Simulation summary

With BLYP, we obtain for zinc-blende ZnS (F-43m) a longitudinal elastic wave velocity of 5.23 km/s, a transverse sound velocity v_t of 2.93 km/s and a Debye temperature of 347 K. As measured, it has a longitudinal speed of sound of 5.31 km/s (sphalerite, mean value for mineral), a transverse speed of sound of 2.776 km/s (295 K, Voigt-Reuss-Hill average of measured elastic constants) and a Debye temperature of 329 K (zinc blende, from elastic constants).
With LAK, we obtain for the rubidium copper zirconium selenide RbCuZrSe3 (Cmcm) a theoretical E_g of 0.6 eV. In experiments on RbCuZrSe3 (Cmcm), the band gap is 0.95 eV (diffuse reflectance).
Calculations on defect chalcopyrite zinc indium telluride with optB88-vdW yield a formation energy from the elements of -0.4 eV per atom.
Calculations on VOCl (vanadium(III) oxychloride) (Pmmn) with vdW-DF-cx (remark: in its own antiferromagnetic order) yield a total magnetic moment per atom of 0.0 Bohr magnetons per atom.
Calculations on the copper niobium oxide CuNb3O8 (P21/c) with PBEsol yield a formation energy from the elements of -2.4 eV per atom.
Calculations on Bi12GeO20 (I23) with r2SCAN0 yield a K_0 of 66 GPa. Experimentally, it has a bulk modulus of 63.3 GPa.
Calculations on A15 niobium-germanium with revPBE+D3 yield a lattice parameter a of 5.064 Å. In experiments on it, a = 5.174 Å (A15, neutron-irradiated to 3.4e19 n/cm2, order parameter 0.46).
With HSE06+D3, we obtain for vacancy-ordered double perovskite cesium hexabromostannate (Fm-3m) a theoretical smallest valence-to-conduction band separation at the same k-point of 2.46 eV.
With r2SCANh, we obtain for LBO (lithium triborate) a theoretical E_g of 8.1 eV. In the lab, it shows a band gap of 7.75 eV (298 K, direct).
Calculations on szomolnokite (FeSO4·H2O) with HSE06+D3 (remark: D3 may have made this false) yield a lattice parameter a of 6.923 Å, a b lattice parameter of 7.626 Å, a unit-cell parameter c of 7.595 Å and a ∠(a, c) of 116.29 deg. In experiments on FeSO4·H2O (C2/c), a = 7.086, b = 7.554, c = 7.78 Å (monoclinic kieserite type (alpha), single crystal, 293 K, C2/c setting, single-crystal XRD, on the paper's own axes).
Calculations on BaNaP3O9 (P212121) with LDA yield a lattice parameter a of 5.650 Å, a b lattice parameter of 10.897 Å and a unit-cell parameter c of 12.100 Å. In experiments on it, a = 5.785, b = 11.055, c = 12.278 Å (diffraction, on the paper's own axes).
With PET-OMat (a learned potential that was trained on PBE), at its own relaxed structure and not DFT's, we obtain for Heusler InMnNi2 a formation energy from the elements of -0.1 eV per atom. In the lab, it shows a formation enthalpy of -97.99 kJ/mol (298 K, direct reaction calorimetry).
Calculations on KOH (potassium hydroxide) (P21/c) with revTPSS yield a mean atomic volume of 14 Å³ per atom. In the lab, it shows a volume of 14.04 Å³/atom (diffraction).
With PBE+D3, we obtain for A15 V3Si (Pm-3n) a lattice parameter a of 4.634 Å. Experimentally, it has a = 4.712 Å.
Calculations on cadmoselite (cadmium selenide) (r2SCAN+rVV10 optimized structure) with r2SCAN with spin-orbit coupling, by independent particles and with the shift to HSE06's gap, where absorption reaches 1 per μm yield a theoretical optical band gap of 1.53 eV. In the lab, CdSe (P63mc) shows a band gap of 1.73 eV (wurtzite).
With r2SCAN, we obtain for inverse perovskite lithium barium fluoride (structure relaxed with r2SCAN+D4) (remark: of the electrons alone, at long wavelengths) an optical index n of 1.58 and a n_max − n_min of 0.000. As measured, it has a refractive index of 1.5 (at 589 nm).
With r2SCAN, we obtain for CaZn2N2 (P-3m1) a theoretical smallest valence-to-conduction band separation at the same k-point of 1.13 eV. In the lab, it shows a band gap of 1.92 eV (trigonal, isostructural to CaMg2N2, ceramic, 300 K, photoluminescence).
Calculations on TiS3 (titanium trisulfide) (P21/m) with PBE0 yield a highest zone-centre mode frequency (LO/TO splitting included) of 596 cm⁻¹.
Calculations on the strontium bismuth oxide SrBi2O6 (P-31m) with PBEsol yield a formation energy from the elements of -1.4 eV per atom.
Calculations on Ti4Ni2O (Fd-3m) with RPBE yield an isotropic modulus of rigidity of 70.1 GPa, an aggregate Young's modulus of 183 GPa, a Poisson's ratio of a randomly oriented polycrystal of 0.308, a single-crystal elastic constant C11 of 256 GPa, a single-crystal elastic constant C12 of 110 GPa and a single-crystal elastic constant C13 of 110 GPa. Experimentally, Ti4Ni2O (phase not stated) has a Young's modulus of 261.9 GPa (reaction phase in brazed joint, nanoindentation).
Calculations on AlCl3 (aluminum chloride) (C2/m) with rVV10 yield a lattice parameter a of 5.985 Å, a b lattice parameter of 10.356 Å, a unit-cell parameter c of 6.101 Å and a ∠(a, c) of 108.65 deg. In experiments on it, a = 5.914, b = 10.234, c = 6.148 Å (diffraction structure refinement, on the paper's own axes).
With B3LYP, we obtain for the cesium mercury selenide Cs2HgSe2 (Pbam) (r2SCAN+rVV10 optimized structure) a theoretical E_g of 3.2 eV. As measured, Cs2HgSe2 (Pbam) has an optical gap of 3.0 eV (at an unstated temperature, by diffuse reflectance, on a powder).
Calculations on TaCl4 (tantalum tetrachloride) (C2/m) with r2SCAN yield an E_coh of 4.20 eV per atom.
With revPBE+D3, we obtain for α-Fe2O3 (R-3c) (remark: in its own antiferromagnetic order) a total magnetic moment per atom of 0.0 Bohr magnetons per atom. Measurements on it find a saturation moment per atom of 0.002 μB (α (hematite), in a saturating field, along perpendicular to [111], weak ferromagnetic moment of canted antiferromagnet).